Calculated properties

When the (11-20) surface of Sn2SeTe [R-3m] (8.7 Å film) is calculated with HSE06@PBE, the VBM depth below vacuum is 4.64 eV. We ran DFT-PBEsol on an orthorhombic CoAgSn₂(1 0 0) slab [Pmn2₁] (3.9 Å film) and found that its surface energy per unit area is 0.85 J/m^2. When a two-dimensional (2D) nanosheet of hexagonal boron nitride [P6̄m2] (2 layers) is calculated with optB88-vdW, the cleaving energy is 0.57 J/m^2. When a neutral antimony-on-copper antisite (site 1 of 2) in tetragonal Cu₃SbSe₄ [I4̄2m] (32-atom cell, from the pure elements) is calculated with MACE-MPA-0 (machine-learned potential), the E_form is 1.03 eV. When rhombohedral Sn₃Si₅ [R3m] is calculated with DFT-r2SCAN, the density of electronic states g(E) within roughly 0.4 eV on either side of the Fermi level is 0.032 states/eV per atom. We ran DFT-PBEsol on an orthorhombic Sn₂GeSiO₈(0 1 0) slab [Cmm2] (9.6 Å film) and found that its VBM depth below vacuum is 7.16 eV. We ran HSE06@PBE on trigonal Cd₂ZnS₃ [P3m1] and found that its computed largest energy gap near the Fermi level is 2.098 eV and its computed energy gap between occupied and unoccupied states is 2.098 eV. When a rhombohedral NiSnAs₂(112̄0) slab [R3m] (6.0 Å film) is calculated with PET-OMat-S (machine-learned potential), the surface energy per unit area is 0.50 J/m^2. We ran PET-OMat-S (machine-learned potential) on a two-dimensional (2D) nanosheet of alpha-titanium trichloride (1 layer) (remark: doubtful: it includes the strain energy of another functional's geometry) and found that its formation energy from the elements is -1.81 eV atom⁻¹. We ran DFT-PBEsol on tetragonal Ti₂Nb₂CN₃ [I4/mmm] and found that its ρ_calc is 6.914 g cm⁻³, its average nearest-neighbor distance is 2.140 Å, its unit-cell edge length a is 4.312 Å, its cell parameter along the c axis is 8.670 Å, its average nearest-neighbor distance around N (CN = 6) is 2.166 Å and its average nearest-neighbor distance around C (CN = 6) is 2.142 Å. When a sheet of MgCd3I8 is calculated with PBE+D4, the VBM depth below vacuum is 6.41 eV. In the lab, SnSe (orthorhombic (GeS-type, Pnma)) shows an ionisation energy of 4.92 eV ((100) face, XPS secondary cut-off). We ran DFT-HSE06 on a two-dimensional (2D) nanosheet of orthorhombic tin selenide [Pnma] (4 layers) and found that its VBM depth below vacuum is 4.66 eV. In the lab, Y2Cl3 (C2/m) shows an optical gap of 1.14 eV (at room temperature, from optical reflectance, on a pressed powder). We ran HSE06@PBE on monoclinic yttrium sesquichloride [C2/m] and found that its computed smallest valence-to-conduction band gap at the same k-point is 1.379 eV. We ran DFT-PBE on orthorhombic TiPtSi₂ [Pmc2₁] and found that its unit-cell edge length a is 3.843 Å, its unit-cell parameter b is 4.680 Å, its cell parameter along the c axis is 6.661 Å, its ρ_calc is 8.293 g cm⁻³, its average nearest-neighbor distance is 2.433 Å and its minimum atomic pair distance r_min is 2.424 Å. When monoclinic Si₃Ge₃N₈ [Pm] is calculated with DFT-PBEsol, the mean atomic volume is 11.4 Å³ per atom. We ran HSE06@PBE on a neutral vacancy on the magnesium sublattice (site 2 of 3) in monoclinic MgSnO₂ [Pm] (24-atom cell) and found that its computed largest energy gap near the Fermi level is 1.901 eV and its computed energy gap between occupied and unoccupied states is 1.901 eV. We ran DFT-r2SCAN on zirconium incorporated on the tantalum sublattice in monoclinic TaWMo₂ [P2/m] (25% Zr) and found that its density of electronic states g(E) within roughly 0.4 eV on either side of the Fermi level is 0.491 states/eV per atom. When tetragonal Na₂HF [P4/mmm] is calculated with rev-vdW-DF2, the ΘD (elastic) is 496.5 K. We ran DFT (LDA) on a neutral Nb vacancy in TiNbO4 [Cmmm] (24-atom cell) and found that its average nearest-neighbor outward relaxation at the defect site is 0.121 Å and its maximum host-atom displacement is 0.245 Å. We ran DFT-r2SCAN on a tetragonal ScYN₂(1 1 0) slab [P4/mmm] (11.7 Å film) and found that its EA is 2.91 eV. We ran DFT-PBEsol on a two-dimensional (2D) nanosheet of Hf₂ZrTiS₈ and found that its VBM depth below vacuum is 6.16 eV. When a hexagonal close-packed zirconium(0001) slab (10.3 Å film) is calculated with DFT-PBE, the average nearest-neighbor distance is 3.051 Å, the height difference between the highest and lowest nuclei in the film is 7.525 Å and the minimum atomic pair distance r_min is 3.051 Å. We ran PET-MAD-S 1.6 (machine-learned potential) on a cubic sodium hexafluoroarsenate(0 0 1) slab [Fm3̄m] (4.0 Å film) and found that its surface energy per unit area is 0.16 J/m^2. We ran DFT-r2SCAN on monoclinic CuZnS₄ [P2₁/c] and found that its ρ_calc is 4.228 g cm⁻³, its average nearest-neighbor distance is 2.180 Å, its unit-cell edge length a is 5.825 Å, its unit-cell parameter b is 5.883 Å, its cell parameter along the c axis is 5.894 Å and its lattice angle β of the conventional cell is 90.03 °. We ran DFT-PBEsol on a trigonal CoCu(101̄0) slab [P3̄m1] (8.6 Å film) and found that its work function is 4.86 eV. We ran optB86b-vdW on tetragonal zirconium germanate [I4̄m2] and found that its computed smallest valence-to-conduction band gap at the same k-point is 3.149 eV. When a trigonal Hg₂SSe(112̄0) slab [P3m1] (4.3 Å film) is calculated with PBE+D3(BJ), the VBM depth below vacuum is 5.46 eV. When rhombohedral Mg₄AlSb [R3̄m] is calculated with DFT (LDA) (remark: doubtful: it includes the strain energy of another functional's geometry), the formation energy from the elements is -0.09 eV atom⁻¹. When a neutral oxygen interstitial in rhombohedral Al₅P₂As₃ [R3m] (40-atom cell, from the pure elements) is calculated with PBE+D3 (remark: doubtful: it includes the strain energy of another functional's geometry), the E_form is -1.91 eV. When a neutral hydrogen interstitial in trigonal Mo₂Se₃Te [P3m1] (24-atom cell, from the pure elements) is calculated with PBE+D3(BJ), the E_form is 1.01 eV. When an orthorhombic Ta₂VCN₂(0 1 0) slab [Amm2] (4.5 Å film) is calculated with MACE-MPA-0 (machine-learned potential), the surface energy per unit area is 2.97 J/m^2. When a rock-salt scandium nitride(1 1 0) slab [Fm3̄m] (9.6 Å film) is calculated with PET-MAD-S 1.6 (machine-learned potential), the surface energy per unit area is 2.98 J/m^2.